Calculated properties

| Crystal | Space group | Case | Theory | Remark | Result | experiment |
|---|---|---|---|---|---|---|
| 4H-SiC | P63mc, No. 186 | under biaxial strain of +2% in the (0001) plane, other dimensions fixed | GLLB-SC | - | calculated smallest direct gap 4.721 eV | unstrained SiC (cubic, F-43m): smallest direct gap = 6.0 eV (300 K) |
| ZrSSe | P3m1, No. 156 | - | PBE+D3(BJ) | without LO-TO splitting | highest zone-center phonon 309 cm-1 | - |
| Ga5AlSb6 | P3m1, No. 156 | - | DFT-r2SCAN | - | hole mass (harmonic mean over directions) 0.074 m_e | - |
| cubic BaSnO3 | Pm-3m | - | HSE06@PBE | - | calculated smallest direct gap 3.369 eV | smallest direct gap = 3.5 eV (single crystal, onset of direct absorption, approximate, ellipsometry) |
| CdZnSSe | P3m1, No. 156 | - | DFT-PBEsol | - | calculated smallest direct gap 0.732 eV | Cd0.5Zn0.5S0.5Se0.5 (wurtzite, P63mc): band gap = 2.43 eV (film, 300 K, optical transmission) |
| TiSn2S3Se3 | P3m1, No. 156 | - | PBE+D3(BJ) | - | volume 22.6 Å³/atom | - |
| hcp Cu | - | +1.2% equibiaxial strain in (11-20) | DFT-PBE | - | density of states within about 0.2 eV of the Fermi level 0.329 states/eV per atom; mean Fermi velocity 9.554 10⁵ m/s; mean in-plane stress, positive in tension 2.391 GPa | - |
| CrFeCo2N4 | Cm, No. 8 | - | SCAN | - | density of states within about 0.2 eV of the Fermi level 0.679 states/eV per atom | - |